Task: estimate the PBE result for a freestanding sheet of MnBiGaTe4.
Answer: total magnetic moment per atom 0.64 μB/atom

Task: estimate the MACE-MPA-0 (machine-learned potential) result for TaSi3C2Ge2 (P3m1) (at 4 GPa).
Answer: atomic volume 14.0 A^3/atom

Q: What does PET-OMAD-S+D3(BJ) (machine-learned potential) give for Sr3ReH7 (P6_3/mmc)?
A: The atomic volume is 14.3 A^3/atom.

Q: What does GFN1-xTB (tight binding) give for GeSi7 (I-42m)?
A: The atomic volume is 22.3 A^3/atom.

Q: What does PBEsol give for K2NiF4-type Ba2SnO4?
A: The ρ_calc is 6.602 g/cm^3, the mean NN distance is 2.235 Å, the cell parameter a is 4.163 Å, the c-axis lattice parameter is 13.27 Å and the mean Sn-site bond distance (CN = 6) is 2.079 Å.
In the lab, it shows a = 4.143 Å (neutron powder diffraction). In the lab, Ba2SnO4 (I4/mmm) shows a density of 6.4 g/cm³ (nanostructure, experimental, nanocrystalline powder, hydrostatic in toluene).

Q: What does PBE give for In4PAsSb2 (R3m) ((0001) in-plane biaxial strain of +2%, no out-of-plane cell relaxation)?
A: The energy relative to the unstrained structure is 7.841 meV/atom and the average in-plane normal stress (+ tensile, − compressive) is 1.843 GPa.

Q: What does PBE give for HfN (Fm-3m) (on the lattice of TiN)?
A: The mean NN distance is 2.125 Å and the mean Hf-site bond distance (CN = 6) is 2.125 Å.

Q: What does HSEsol give for Cd4ZnSe4Te (R3m) (+1% uniaxial strain along [0001])?
A: The calculated band-gap energy is 0.56 eV.

Q: What does r2SCAN give for Ga5InN6 (P3m1) (-1% biaxial strain in the (0001) plane)?
A: The electron band mass is 0.17 m₀.

Q: What does r2SCAN give for Cd3SeTe2 (P3m1)?
A: The atomic volume is 33.0 A^3/atom.

Task: estimate the r2SCAN result for Nb2Mo4IrPt (Pm) (under uniaxial strain of +1.6% in the [010] direction, other dimensions fixed).
Answer: calculated band-gap energy 0.00 eV

Task: estimate the HSE06 result for AlBNP (P-6m2).
Answer: calculated band-gap energy 0.46 eV

Task: estimate the PBEsol result for InGaAs2 (P3m1).
Answer: elastic stiffness coefficient c44 25.91 GPa, ν (Hill average) 0.280, hardness (Vickers, empirical estimate) 4.688 GPa, longitudinal acoustic velocity (polycrystalline average) 4.316 km/s, polycrystalline shear wave velocity 2.385 km/s and Debye temperature derived from elastic moduli 269.0 K

Task: estimate the PBE result for MnP2FeO6 (R3) (under biaxial strain of -0.5% in the (0001) plane).
Answer: atomic volume 15.5 A^3/atom

Task: estimate the vdW-DF-C09 result for TiTaCo8Cu2 (R3m).
Answer: N(E) within ~0.4 eV of EF 1.276 states/eV per atom, spin polarization near the Fermi level -45.60 % and maximum spin magnetic moment on a single atom 0.885 Bohr magnetons

Q: What does GFN1-xTB (tight binding) give for WMoS2Se2 (P-3m1) (under uniaxial strain of +0.5% in the [1-100] direction) (remark: doubtful: it relaxed to a cell whose proportions differ from the given one's by over 8%)?
A: The electron band mass is 0.63 m₀.

Task: estimate the HSE06@PBE result for HfZrO4 (P-4m2) (under uniaxial strain of -0.8% in the [110] direction).
Answer: calculated band-gap energy 6.28 eV

Task: estimate the LDA result for rhombohedral LaAlO3 (R-3c) (+3% biaxial strain in the (11-20) plane, other dimensions held) (remark: without LO-TO splitting).
Answer: maximum zone-center phonon frequency (no LO-TO splitting) 707 cm⁻¹

Task: estimate the PBE result for Mn3SnN (P-4m2).
Answer: atomic volume 12.2 A^3/atom

Task: estimate the SevenNet-0 (machine-learned potential) result for trirutile-type MgTa2O6.
Answer: atomic volume 11.7 A^3/atom
In experiments on it, the volume is 11.38 Å³/atom (diffraction).

Q: What does GFN1-xTB (tight binding) give for GaAl5As6 (Pmm2) (under uniaxial strain of -1% in the [010] direction)?
A: The atomic volume is 22.0 A^3/atom.

Task: estimate the PBE result for VO (R-3m) (-0.5% uniaxial strain along [0001]).
Answer: maximum spin magnetic moment on a single atom 1.878 Bohr magnetons, energy relative to the unstrained structure 0.201 meV/atom and uniaxial stress (tension positive) -1.005 GPa

Q: What does PBE give for Sn7Si (P3m1) (under biaxial strain of +0.75% in the (10-10) plane)?
A: The energy relative to the unstrained structure is 0.925 meV/atom and the average in-plane normal stress (+ tensile, − compressive) is 0.597 GPa.

Task: estimate the PET-OMat-S (machine-learned potential) result for SnGeSi6 (Cm) (Cm order with 67% unlike pairs).
Answer: heat of formation 0.08 eV/atom

Task: estimate the LDA result for VCuI2F (P2/m) (fixed VCuBr2F cell).
Answer: total magnetic moment per atom 0.58 μB/atom

Task: estimate the AM05 result for PbSi3C4 (P3m1) (+0.75% uniaxial strain along [11-20]).
Answer: atomic volume 12.3 A^3/atom

Task: estimate the HSE06 result for a freestanding sheet of Hf2ZrS6.
Answer: electron affinity χ 4.96 eV

Task: estimate the MACE-MPA-0 (machine-learned potential) result for lonsdaleite (C) (P6_3/mmc) ((0001) in-plane biaxial strain of +2%, no out-of-plane cell relaxation).
Answer: lowest Γ-point phonon frequency excluding acoustic modes (imaginary reported as negative) 564.3 cm⁻¹

Q: What does r2SCAN give for NaOsCa2O6 (Fm-3m)?
A: The calculated band-gap energy is 0.00 eV.

Task: estimate the PBE result for a freestanding sheet of Bi2ScSbSe2Te4.
Answer: cell parameter a 4.238 Å, length of lattice vector b 7.418 Å, mean NN distance 2.911 Å, thickness between the outermost atoms 7.277 Å, shortest bond length from Sb to its first coordination sphere 2.903 Å and longest center-to-vertex distance in the Sb coordination polyhedron 3.294 Å

Q: What does PBEsol give for NbSiC2 (P-4m2) (ordered, space group Pm, 67% unlike pairs) (remark: doubtful: it includes the strain energy of another functional's geometry)?
A: The configurational energy (R3m ordering taken as zero) is 116.1 meV/atom.

Task: estimate the PBEsol result for FeCoB2 (Pmn2_1) (under uniaxial strain of +1.5% in the [010] direction).
Answer: N(E) within ~0.2 eV of EF 0.612 states/eV per atom, spin polarization near the Fermi level -66.11 %, maximum spin magnetic moment on a single atom 1.158 Bohr magnetons, energy relative to the unstrained structure 1.127 meV/atom and uniaxial stress (tension positive) 3.396 GPa